DFT results

At the DFT (LDA) level, L12 Pd3Fe (7.5 GPa) shows a volume per atom of 13 Å³/atom.
At the DFT-PBEsol level, Cd3PbSe2Te2 (Fmm2) shows a volume per atom of 33 Å³/atom.
According to DFT-r2SCAN, GaHg2PtGd4 (Pmmm) (uniaxial strain ∥ [010]: -1.5%) has a volume per atom of 24 Å³/atom.
At the r2SCAN+D3(BJ) level, NTe (Cmcm) shows a volume per atom of 19 Å³/atom.
According to MACE-MPA-0 (machine-learned potential), CoPtFeMn (Imm2) has a volume per atom of 13 Å³/atom.
At the DFT-r2SCAN level, SrCaIrRh3 (R3m) shows a volume per atom of 18 Å³/atom.
According to DFT-PBEsol, Mo2TaCN2 (P3m1) has a volume per atom of 10 Å³/atom.
According to PET-OMat-S (machine-learned potential), pyrochlore In2Ge2O7 has a volume per atom of 11 Å³/atom. In the lab, In2Ge2O7 (C2/m) shows a volume of 12.73 Å³/atom (300 K, diffraction).
According to DFT-HSE06, InPt2Y2 (P4/mbm) (under biaxial strain of +3% in the (001) plane) has a volume per atom of 23 Å³/atom.
At the DFT-PBEsol level, Ni5U (F-43m) (under biaxial strain of +2% in the (001) plane) shows a volume per atom of 13 Å³/atom.
According to DFT-PBEsol, Pt3Hf2Ca (P4/mmm) has a volume per atom of 19 Å³/atom.
At the DFT-r2SCAN level, Al2Ga5N7 (Imm2) (Imm2 ordering, 43% unlike pairs) shows a volume per atom of 11 Å³/atom.
At the SevenNet-0 (machine-learned potential) level, BiPd9Fe2 (I4/mmm) (7.5 GPa) (remark: not the ground state) shows a volume per atom of 15 Å³/atom.
At the r2SCAN+D3(BJ) level, C7H6FN3O4S2 (P1) (under biaxial strain of +1.2% in the (001) plane) shows a volume per atom of 11 Å³/atom.
According to DFT-HSE06, La3TaS7 (Cmcm) (+2% biaxial strain in the (001) plane) has a volume per atom of 25 Å³/atom.
At the DFT-r2SCAN level, TaNb3Mo3Al (R3) (+0.75% biaxial strain in the (11-20) plane) shows a volume per atom of 17 Å³/atom.